Simulation summary

Crystal; Symmetry; Case; Functional; Remark; Result; lab value
BaSr2GaO; P4/mmm; -; SevenNet-0 (machine-learned potential); -; "arithmetic mean of the Voigt and Reuss shear moduli 21.74 GPa; polycrystalline Young's modulus (Hill) 55.55 GPa; C11 67.93 GPa; C12 32.28 GPa; C13 26.22 GPa; C33 69.83 GPa"; -
ZnAl4P4S; R3m; -; vdW-DF2; -; ΔHf -0.90 eV/atom; -
SrIn2H2; P-3m1; -; PET-OMat-S (machine-learned potential); without LO-TO splitting; highest Γ-point phonon frequency 1077 cm-1; -
Heusler TiRu2Al; Fm-3m; -; hybrid DFT (HSE06); -; lowest zone-center optical phonon frequency (negative if imaginary) 192.4 cm-1; -
Na2PbGeTe2Se2; Fmm2; -; DFT (LDA); -; ΔHf -0.56 eV/atom; -
MnCoNi4; Pmm2; at 10 GPa; DFT-PBEsol; -; total magnetic moment per atom 0.80 μB/atom; -
CsTiO6I; P312; -3% biaxial strain in the (0001) plane; DFT-PBEsol; -; atomic volume 16.7 A^3/atom; -
Co6ZnGaGe4; P6/mmm; -; HSE12s; doubtful: the cell isn't fully relaxed; "near-Fermi-level density of states (DOS, window half-width ≈ 0.4 eV) 0.353 states/eV per atom; spin polarisation near the Fermi level -15.86 %; maximum spin magnetic moment on a single atom 2.056 μB"; -
MoPt2-type VPt2; Immm; -0.75% biaxial strain in the (010) plane; PBEsol+DMFT; -; "largest persistent d-electron local moment in the paramagnet 0.303 μB; maximum instantaneous local moment of a d shell 1.904 μB; quasiparticle mass renormalisation 1.252"; -
LaRu2Sb2; I4/mmm; -; PBEsol+SOC; doubtful: it includes the strain energy of another functional's geometry; ΔHf -0.49 eV/atom; -
Zr3Pd4Bi4; I-42m; -; DFT (LDA); -; ΔHf -0.52 eV/atom; -
A-type lanthanum oxide; -; -; PET-MAD-S 1.6 (machine-learned potential); -; atomic volume 16.3 A^3/atom; La2O3 (Ia-3): volume 18.62 Å³/atom (diffraction)
Hg2CuTi-type Ti2CoSi; -; -; PBEsol+SOC; -; calculated energy band gap 0.00 eV; -
CaNi4O8; R-3m; -; hybrid DFT (HSE06); -; maximum spin magnetic moment on a single atom 1.697 μB; -
SrCd2O3; P-3m1; -; DFT-PBEsol; -; "lowest zone-center optical phonon frequency (negative if imaginary) 85.13 cm-1; average lattice thermal conductivity at room temperature 4.756 W/m·K; phonon thermal conductivity perpendicular to the c-axis at room temperature 4.873 W/m·K; c-axis lattice thermal conductivity at room temperature 4.522 W/m·K; lattice thermal conductivity (κxx + κyy + κzz)/3 at room temperature with one isotope per element 4.788 W/m·K"; -
RbCdAsBr3Cl3; P1; on the lattice of RbCdSbBr3Cl3; hybrid DFT (HSE06); -; calculated energy band gap 4.09 eV; -